Simulation summary

ThZn2 in P6/mmm, No. 191 was studied in PBE, where its cell volume per atom equals 21.6 Å3/atom. Experimentally, it has a volume of 21.71 Å³/atom (diffraction).

SrNb2O3(PO4)2 in C2, No. 5 (non-spin-polarized) was studied in r2SCAN, where its E_form equals -2.84 eV/atom.

TlSnF7 in P21, No. 4 was studied in r2SCAN+rVV10 (remark: no self-trapped carrier was found), where its E_ST (electron) equals 0.00 eV.

Within r2SCAN, TlZrF5 in P21/c, No. 14 is found to have a theoretical smallest direct band-gap energy E_g,dir of 5.27 eV.

Within PET-MAD (on structures that it relaxed, not DFT), the (10-11) surface of BaAlGe in P-6m2 is found to have an energy barrier for dissociating gaseous NH3 on the surface from a machine learning force field (MLFF), with structures optimised by the same model of 0.27 eV and an activation energy for NH3* dissociation (ML potential energies and geometries) of 0.96 eV.

GaSb grown in a hydrogen ambient (10^−3 bar, 625 °C, anion share 1) with Be at a doping level of 10^18.85 cm⁻³ and given a post-growth anneal at 500 °C was studied in VASP (PBEsol with hybrid band edges), where its log₁₀(p/cm⁻³) equals 18.85, its acceptor level above the valence band maximum equals 0.0101 eV, its log₁₀(solubility/cm⁻³) equals 20.04 and its dopant chemical potential relative to saturation equals -0.486 eV.

Within PBEsol, In2PAs on −1.7%-strained Al3GaSb4 (cation first) is found to have an absolute barrier strain of 0.995 %.

Within r2SCAN, Pt2ZrAl in P63/mmc, No. 194 is found to have an E_form of -1.24 eV/atom.